compound; space group; case; theory; result; experiment
NaYbP2S6; P-1; -; r2SCAN+D3; magnetic moment 0.10 μB per atom; -
tetragonal Au2Er; I4/mmm, #139; -; PBE+D3; formation energy -0.89 eV per atom; -
Ba3Bi2TeO9; P-3c1; -; r2SCANh; calculated band gap 3.18 eV; -
CrBr3; R-3; -; vdW-DF-cx; calculated band gap 1.33 eV; optical gap = 1.48 eV (1.6 K, photoluminescence)
crocoite (CrPbO4); -; geometry optimized with r2SCAN; DD-r2SCANH with spin-orbit coupling; calculated band gap 3.35 eV; band gap = 2.3 eV
UB2; P6/mmm; -; BEEF-vdW; spin moment of U 0.00 μB; -
cubic EuF2; Fm-3m, #225; -; HSEsol; "highest phonon at Γ with LO-TO splitting 354 cm⁻¹; LO phonon at Γ 354 cm⁻¹"; zone-centre LO phonon = 347 cm⁻¹ (fluorite, 298 K)
ScNi2; Fd-3m; -; LAK; "spin moment of Sc 0.00 μB; spin moment of Ni 0.00 μB"; -
FeB-type TiSi; Pnma; -; BLYP; formation energy -0.56 eV per atom; formation enthalpy = -39.2 kcal/mol (orthorhombic)
tetragonal Au2Sc; I4/mmm, #139; -; r2SCAN+rVV10, corrected for spin-orbit coupling; formation energy -0.89 eV per atom; formation enthalpy = -250.2 kJ/mol (high-temperature direct synthesis calorimetry)
orthorhombic ZnSO4·7H2O; P212121, #19; -; PBE; "elastic constant C33 32.8 GPa; elastic constant C44 11.1 GPa; elastic constant C66 17.3 GPa"; -
ZnCo2O4; Fd-3m; -; PBE+D3; lattice constant a 8.105 Å; a = 8.047 Å (spinel)
A15 Mo3Si; -; -; PBE0; formation energy -0.34 eV per atom; formation enthalpy = -125 kJ/mol (give or take 0.016, at 298 K, by combustion calorimetry)
alpha-CuN3; -; -; vdW-DF2; volume 16.0 Å³ per atom; -
cubic YB6; Pm-3m, #221; -; LDA; bulk modulus 186 GPa; bulk modulus = 165.9 GPa (cubic CaB6-type, 300 K, synchrotron X-ray diffraction in diamond anvil cell)
FeAl; Pm-3m; -; PBEsol; "elastic constant C33 279 GPa; elastic constant C44 153 GPa; elastic constant C66 153 GPa"; -
antifluorite Rb2O; Fm-3m, #225; -; PET-OMATPES (a learned potential that was trained on r2SCAN), at its own relaxed structure and not DFT's; volume 25.6 Å³ per atom; volume = 25.52 Å³/atom (diffraction)
cubic GaMnFe2; Fm-3m, #225; -; r2SCAN; formation energy -0.05 eV per atom; -
monoclinic CoP2; P21/c, #14; -; vdW-DF2; volume 14.5 Å³ per atom; -
monoclinic GaTlSe2; -; -; r2SCANh; calculated band gap 2.18 eV; band gap = 1.95 eV (monoclinic, indirect)
hexagonal Sn5Ba; P6/mmm, #191; -; vdW-DF-cx; "lattice constant a 5.368 Å; lattice constant c 7.015 Å"; a = 5.368, c = 7.097 Å (hexagonal, AlB2-derived variant, 300 K, powder x-ray diffraction with Si internal standard)
orthorhombic BaBr2; -; geometry optimized at the r²SCAN+rVV10 level; B3LYP; calculated least direct gap 5.77 eV; -
triclinic NbI5; P-1, #2; -; optB86b-vdW; formation energy -0.43 eV per atom; NbI5 (phase not stated): formation enthalpy = -64.7 kcal/mol, or -0.468 eV/atom (298 K)
AlTa4C3 MAX phase; -; -; r2SCAN; "lattice constant a 3.087 Å; lattice constant c 24.627 Å"; a = 3.1, c = 24.1 Å (α)